{"formula": "RhPb", "sg": "P6/mmm", "xc": "r²SCAN", "cell volume per atom [A^3/atom]": 21.0, "measured": "volume = 20.61 Å³/atom (diffraction)"}
{"formula": "LaSBr", "sg": "P2₁/c", "xc": "r2SCAN+D4", "cell volume per atom [A^3/atom]": 29.7}
{"formula": "CuFe₂O₄", "sg": "C2/c", "xc": "r²SCAN", "cell volume per atom [A^3/atom]": 10.4}
{"formula": "KHP₂O₆", "sg": "P1", "xc": "r²SCAN", "cell volume per atom [A^3/atom]": 18.3}
{"formula": "DyPd₂Pb", "sg": "Fm3̄m", "xc": "r²SCAN", "cell volume per atom [A^3/atom]": 19.9}
{"formula": "BaRh₂Zn", "sg": "R3̄m", "xc": "r²SCAN", "cell volume per atom [A^3/atom]": 19.1}
{"formula": "Y₂ZrO₅", "sg": "P2₁/m", "xc": "r²SCAN", "cell volume per atom [A^3/atom]": 13.8}
{"formula": "TiSn(BO3)2", "sg": "R-3", "xc": "r²SCAN", "cell volume per atom [A^3/atom]": 11.1}
{"formula": "BaAg₂As₄", "sg": "I4/mmm", "xc": "r2SCAN+rVV10", "cell volume per atom [A^3/atom]": 25.9}
{"formula": "TlScZr₂S₆", "sg": "P6₃/mcm", "xc": "r2SCAN+rVV10", "cell volume per atom [A^3/atom]": 27.1}
{"formula": "LiBe₂(BO₃)F₂", "sg": "R32", "xc": "r²SCAN", "cell volume per atom [A^3/atom]": 9.3}
{"formula": "Ti₄SnC₂S", "sg": "P6̄m2", "xc": "r²SCAN", "cell volume per atom [A^3/atom]": 13.7}